Calculated properties

crystal  space group  system  functional  cell volume per atom [Å^3/atom]  measured
orthorhombic ZrGe2SiO8  Cmmm  (001) in-plane biaxial strain of -0.8%  revPBE  10  -
hexagonal NiFe  P-6m2  -  GGA-PBEsol  11  NiFe (P4/mmm): volume = 11.49 Å³/atom (diffraction)
monoclinic Ag2CuAl  Cm  Cm ordered phase, 50% dissimilar pairs  PET-MAD-S 1.6 (machine-learned potential)  15  -
rutile titanium dioxide  -  +2% [001] uniaxial strain  Buckingham (force field)  10  unstrained TiO2 (P42/mnm): volume = 10.39 Å³/atom (diffraction)
Cr3Si-type V3Pt  -  -  SevenNet-l3i5 (machine-learned potential)  14  volume = 13.95 Å³/atom (diffraction)
tetragonal CdSnO2  P4/nmm  at p = 1.5 GPa  PET-OMat-S+D3(BJ) (machine-learned potential)  15  -
γ-indium monoselenide  -  -  MACE-MPA-0+D3(BJ) (machine-learned potential)  30  -
orthorhombic copper antimony disulfide  Pnma  +1% [001] uniaxial strain  GGA-PBEsol  20  unstrained CuSbS2 (Pnma): volume = 20.69 Å³/atom (diffraction)
tetragonal HfZrSi2O8  I-4m2  -  PET-OMAD-S (machine-learned potential)  11  -
HfGeO4  Cmmm  -  LDA  11  HfGeO4 (I41/a): volume = 10.34 Å³/atom (diffraction)
cubic NiSc  Pm-3m  (001) in-plane biaxial strain of -1.5%  LDA  14  unstrained NiSc (Pm-3m): volume = 15.94 Å³/atom (diffraction)
orthorhombic InGaS2  Pmn21  -  PET-OMAD-S (machine-learned potential)  21  -
CsCl-type PtAl  -  -  r²SCAN  14  -
trigonal CoNi2Ru  P3m1  -  MACE-MPA-0 (machine-learned potential)  12  -
monoclinic NiPt3Si4  Pm  -  GGA-PBE  15  -
cubic BaFeO3  Pm-3m  (001) in-plane biaxial strain of +1%  GGA-PBEsol  12  unstrained BaFeO3 (R3m): volume = 13.08 Å³/atom (293 K, diffraction)
orthorhombic Ba2SrTi3O9  Cmmm  at p = 12 GPa  rigid-ion Morse (force field)  12  -
monoclinic W7Mo  C2/m  -  GGA-PBEsol  16  -
trigonal YGaN2  P3m1  at p = 3 GPa  r²SCAN  15  -
Sc3In2N5  R-3m  at 4 GPa  GGA-PBEsol  12  -
tetragonal La2Ag4MgCd  P4/mmm  -  MACE-MPA-0 (machine-learned potential)  24  -
orthorhombic MnFe4Co3  Cmm2  (001) in-plane biaxial strain of -0.75%  GGA-PBE  11  -
Sr2TiMoO6  P4/mmm  -  CHGNet 0.3.0 (machine-learned potential)  13  -
cubic gold diantimonide  Fm-3m  -  r²SCAN  27  volume = 24.57 Å³/atom (diffraction)
CsTlCl3  Fm-3m  -1% biaxial strain in the (001) plane  r²SCAN  34  -
orthorhombic phosphorus pentasulfide  Fdd2  -  GGA-PBEsol  25  -
trigonal In2Ga2Se3Te  P3m1  (0001) in-plane biaxial strain of +1%  PET-OMat-S+D3(BJ) (machine-learned potential)  29  -
vacancy-ordered double perovskite cesium hexachlorostannate  -  (001) in-plane biaxial strain of +2.4%  r²SCAN  33  unstrained Cs2SnCl6 (Fm-3m): volume = 30.78 Å³/atom (diffraction)
orthorhombic MoCrO6  Amm2  -  GGA-PBEsol  14  -
orthorhombic barium zinc oxysulfide  Cmcm  -1% [100] uniaxial strain  GGA-PBEsol  19  unstrained BaZnOS (Cmcm): volume = 19.47 Å³/atom (240 K, diffraction)
rhombohedral La2YAlO6  R-3  -  CHGNet 0.3.0 (machine-learned potential)  13  -
monoclinic In2GaAl3Sb3As3  Cm  -  r²SCAN  28  -